DFT results

| Crystal | Symmetry | System | Method | Remark | Result | measured |
|---|---|---|---|---|---|---|
| Mg4Sn3 | Immm | at 1 GPa | r2SCAN+SOC | - | density of states within about 0.2 eV of the Fermi level 0.364 states/eV per atom | - |
| KScC2O6 | R-3 | - | PBEsol | doubtful: two programs disagree under PBEsol | hole mass (harmonic mean over directions) 3.011 m_e | - |
| ordered IrGa0.2Al0.8 | P4/mmm, #123 | - | PBEsol | - | bulk modulus 246 GPa | - |
| Cl6KLiMn | P312, #149 | - | r2SCAN+rVV10 | - | largest spin moment on one atom 2.984 μB | - |
| C2H6N10S2 | P-1, #2 | +0.5% biaxial strain in the (001) plane | HSE06+D3 | - | longest distance from C to its first shell of neighbours 1.446 Å; strain normal to the (001) plane -0.336 % | - |
| CoRh5 | P4/mmm, #123 | -3% uniaxial strain along [001], other dimensions held | PBEsol | - | magnetic moment 0.00 μB/atom | - |
| PtSiZr | Pnma, #62 | +2.4% uniaxial strain along [100] | r²SCAN | - | lattice constant a 6.791 Å; lattice constant b 3.877 Å; lattice constant c 7.531 Å; density 10.53 g/cm³; mean distance to the nearest neighbour 2.571 Å; shortest distance from Pt to its first shell of neighbours 2.467 Å | PtSiZr (Pnma): a = 6.597, b = 3.902, c = 7.54 Å (powder XRD, on the paper's own axes) |
| AlIrLiTa | F-43m, #216 | - | RPA@r2SCAN | - | formation energy -0.70 eV/atom | - |